Calculated properties

Within DFT (r2SCAN), γ-TeO2 is found to have an electronic contribution to the dielectric constant from r2SCAN of 4.56. When TeO2 (alpha, tetragonal paratellurite, P41212) is measured, the electronic permittivity is 5.38 (single crystal, along c, 300 K, FT-IR reflectance). ScNiP in P63/mmc was studied in DFT-LDA, where its enthalpy of formation equals -1.28 eV/atom. 9R-SiC was studied in DFT (PBE), where its enthalpy of formation equals -0.20 eV/atom. In experiments on SiC (phase not stated), the formation enthalpy is -65.3 kJ/mol, or -0.338 eV/atom (298 K). Within r²SCAN+rVV10, Hg3O2(SO4) in Cm is found to have an enthalpy of formation of -0.91 eV/atom. Experimentally, Hg3O2(SO4) (schuetteite, P3121) has a formation enthalpy of -932.4 kJ/mol (298.15 K). Within DFT (PBEsol), MnPt3O6 in Cmmm is found to have a cell volume per atom of 11.2 Å³/atom. S4N2 in P42nm was studied in r²SCAN+D4, where its cell volume per atom equals 20.3 Å³/atom. Within r²SCAN+U, Mn2S3O12 in P212121 is found to have a calculated density of 2.94 g/cm³ and an energy relative to competing phases of 21 meV atom⁻¹. In experiments on Mn2S3O12 (phase not stated), the density is 3.24 g/cm³ (given as specific gravity). TcSc2O5 in C2/m was studied in DFT (r2SCAN), where its enthalpy of formation equals -3.03 eV/atom. Hg2OCl in C2/c was studied in r²SCAN+rVV10, where its calculated density equals 9.28 g/cm³ and its energy of cohesion equals 2.01 eV/atom. As measured, it has a density of 9.31 g/cm³ (terlinguaite, X-ray). Within DFT (r2SCAN), MnBaS2 in Pnma is found to have a cell volume per atom of 25.4 Å³/atom. Within DFT (r2SCAN), spinel Y2CdS4 in Fd-3m is found to have a computed bandgap of 1.57 eV. Ni4H in Pm-3m was studied in DFT (r2SCAN), where its magnetic-moment-induced volume change ΔV/V equals 1.03 % and its unit-cell deformation Σ_M between spin-polarised and non-spin-polarised structures equals 0.20 %. defect chalcopyrite Al2CdSe4 in I-4 was studied in r²SCAN+rVV10, where its cell volume per atom equals 25.5 Å³/atom. Experiment gives Al2CdSe4 (I-4) a volume of 25.20 Å³/atom (diffraction). Within r²SCAN+rVV10, CoTeI in P3m1 is found to have a calculated density of 6.67 g/cm³, an energy relative to competing phases of 104 meV atom⁻¹ and an energy of cohesion of 3.10 eV/atom. Y3Li4Si4 in Immm was studied in DFT (PBE), where its calculated density equals 3.36 g/cm³, its energy relative to competing phases equals 4 meV atom⁻¹, its energy of cohesion equals 3.96 eV/atom and its N(E_F) equals 0.25 per eV per atom. CrF4 in I41 was studied in r²SCAN+U, where its enthalpy of formation equals -2.55 eV/atom. When CrF4 (phase not stated) is measured, the formation enthalpy is -298 kcal/mol (298 K). Within r²SCAN+U, NaCrCl3 in C2221 is found to have a cell volume per atom of 24.3 Å³/atom. NaCsSe in P63/mmc was studied in DFT (PBE), where its cell volume per atom equals 36.7 Å³/atom. When NaCsSe (P4/nmm) is measured, the volume is 33.56 Å³/atom (diffraction). Within DFT (r2SCAN), Cd2K2BP3 in Cmcm is found to have a cell volume per atom of 27.3 Å³/atom. Within r²SCAN+rVV10, MgGeO4H2 in Fdd2 is found to have a total magnetic moment per atom of 0.00 μ_B/atom. Ga2EuSe4 in Cccm was studied in DFT (r2SCAN), where its cell volume per atom equals 26.6 Å³/atom. Experiment gives Ga2EuSe4 (Fddd) a volume of 26.18 Å³/atom (diffraction). Within DFT (PBE), BaIrGe3 in I4mm is found to have a total magnetic moment per atom of 0.00 μ_B/atom. Within DFT (r2SCAN), SnCdAu4Ca2 in Amm2 is found to have a B_0 of 72 GPa. BiBeBa2N in Cmcm was studied in r²SCAN+rVV10, where its calculated density equals 5.30 g/cm³, its energy relative to competing phases equals 291 meV atom⁻¹ and its energy of cohesion equals 4.03 eV/atom.